Computed values

We ran r2SCAN meta-GGA on HfGa₂F₈ (hafnium gallium fluoride) in C2/m, no. 12 and found that its volume is 13.9 Å³/atom.
We ran HSE06+D3 on C₁₈H₁₀Cl₂O₂S₂ in P-1, no. 2 and found that its calculated band gap is 2.07 eV. As measured, it has an optical gap of 2.08 eV (295 K, optical spectroscopy).
When Mn₃AsCl₂Br in Pm, no. 6 is calculated with PBEsol+DMFT, the calculated band gap is 1.30 eV.
We ran PET-OMAD-S (machine-learned potential) on Ba₄Hf₃O₁₀ (barium hafnium oxide) in I4/mmm, no. 139 (ε_[001] = -2%, uniaxial) and found that its energy relative to the unstrained cell is 4.359 meV/atom and its uniaxial stress, positive in tension is -4.720 GPa.
We ran MACE-MPA-0 (machine-learned potential) on CdSrSc₄O₈ (cadmium strontium scandium oxide) in P-31m, no. 162 and found that its energy of formation is -2.92 eV/atom.
When Co₅CuP (cobalt copper phosphide) in P4/mmm, no. 123 is calculated with PBEsol+DMFT, the largest lasting moment of a d shell in the paramagnet is 1.565 μB and the largest instantaneous moment of a d shell is 1.841 μB.
When Mn3CoNi4 in P4/mmm is calculated with DFT-LDA (remark: doubtful: it includes the strain energy of another functional's geometry), the energy of formation is 0.06 eV/atom.
When ScCr₄C₄ (scandium chromium carbide) in I4/m, no. 87 (in the unit cell of YCr₄C₄) is calculated with PBEsol+DMFT, the largest lasting moment of a d shell in the paramagnet is 0.301 μB, the largest instantaneous moment of a d shell is 1.878 μB and the mass enhancement of the quasiparticles is 1.304.
We ran HSE06 hybrid DFT on intermetallic AgInGa₅ in P4/mmm, no. 123 and found that its bulk modulus is 48 GPa.
We ran HSE06 hybrid DFT on W₂SO₅ in P4mm, no. 99 and found that its lattice constant a is 5.180 Å, its lattice constant c is 5.650 Å, its density is 5.254 g/cm³, its mean distance to the nearest neighbour is 1.868 Å, its shortest distance from O to its first shell of neighbours is 1.694 Å and its longest distance from O to its first shell of neighbours is 1.892 Å.
When CrB (chromium boride) in Cmcm, no. 63 ([001]–[100] shear strain: +3%) is calculated with MGGAC, the calculated band gap is 0.00 eV. Experiment gives unstrained CrB (orthorhombic, Bf type, Cmcm) a band gap of 0 eV (metallic, no gap).
We ran RPA@r2SCAN on AlSBr in P3m1, no. 156 and found that its energy of formation is -1.43 eV/atom.